| formula | symmetry | expt. | theory | result |
|---|---|---|---|---|
| tetragonal zinc telluride | P4₂/mnm | ZnTe (F-43m): band gap 2.26 eV | TASK | calculated band gap 2.80 eV |
| orthorhombic TiCo₃Ni₅ | Imm2 | - | PBEsol | magnetic moment 0.61 μB/atom |